Computed values

[MACE-MPA-0 (machine-learned potential)] Ba2Pt2Au2BiAsSb2 (Pm): mean atomic volume = 25.8 A^3/atom
[HSE06] Cs2LiLuI6 (P4/mmm), P4/mmm order with 33% unlike pairs: mean atomic volume = 45.2 A^3/atom
[vdW-DF-C09] chalcopyrite zinc germanium arsenide, 2 GPa: mean atomic volume = 22.6 A^3/atom [experiment: ZnGeAs2 (I-42d) at ambient pressure: volume = 22.40 Å³/atom (diffraction)]
[PET-OMat-S (machine-learned potential)] NiMnCu4Ge2S8 (Amm2, No. 38): mean atomic volume = 18.7 A^3/atom
[GGA-PBEsol] NiCaPH (P6_3mc, No. 186): mean atomic volume = 14.5 A^3/atom
[GFN1-xTB (tight binding)] ordered Si0.5Sn0.5 (P3m1, No. 156): mean atomic volume = 27.5 A^3/atom
[rev-vdW-DF2] MoSe2 (molybdenum diselenide) (P2_1/m, No. 11), biaxially strained by -2.4% in the (001) plane: mean atomic volume = 20.9 A^3/atom
[GGA-PBEsol] Pd2AgCu2In (P-6m2): mean atomic volume = 14.9 A^3/atom
[r²SCAN] double perovskite Ba2MnWO6 (Fm-3m) (remark: not the ground state): mean atomic volume = 13.9 A^3/atom
[GGA-PBEsol] CoFe2B2 (Immm, No. 71), 10 GPa: mean atomic volume = 8.1 A^3/atom
[r²SCAN] Zr2TiV2N5 (R3m, No. 160), ε_[0001] = +0.75%, uniaxial: mean atomic volume = 10.2 A^3/atom
[r2SCAN-L] Nb2Co3Zn2 (R-3m), spins ferromagnetic: mean atomic volume = 14.1 A^3/atom
[GGA-PBEsol] Ge5Si3C6 (Cm), -2% biaxial strain in the (001) plane: mean atomic volume = 12.5 A^3/atom
[MS-PBEl] Nb7Ge (Pm-3, No. 200): mean atomic volume = 17.6 A^3/atom
[HSE06] LuScCu2O2Se2 (P4mm), at 20 GPa: mean atomic volume = 13.2 A^3/atom
[r²SCAN] ordered La2Fe2Al0.5Ga0.5 (C2, No. 5) (remark: doubtful): mean atomic volume = 22.1 A^3/atom
[SevenNet-0 (machine-learned potential)] ordered Ba0.5Sr0.5O2 (C2/m, No. 12), 12 GPa: mean atomic volume = 14.1 A^3/atom
[PET-OMat-S (machine-learned potential)] GaTi3C (Pm-3m, No. 221), biaxially strained by -3% in the (001) plane: mean atomic volume = 13.8 A^3/atom
[GGA-PBEsol] WHfSi2C4 (P3m1, No. 156), P3m1-type order, 20% pairs of dissimilar atoms: mean atomic volume = 12.2 A^3/atom
[r²SCAN] chalcopyrite cadmium tin arsenide, biaxially strained by +1.5% in the (001) plane: mean atomic volume = 28.7 A^3/atom
[HSE06] PdRbCsC2 (P3m1, No. 156): mean atomic volume = 28.4 A^3/atom
[r²SCAN] AgLaO (P4/nmm, No. 129): mean atomic volume = 21.3 A^3/atom
[LDA] Ga2Ni4FeMn (P4/mmm, No. 123): mean atomic volume = 11.0 A^3/atom
[GGA-PBEsol] gamma-yttrium pyrosilicate: mean atomic volume = 12.8 A^3/atom [experiment: Y2Si2O7 (C2/m): volume = 12.92 Å³/atom (280 K, diffraction)]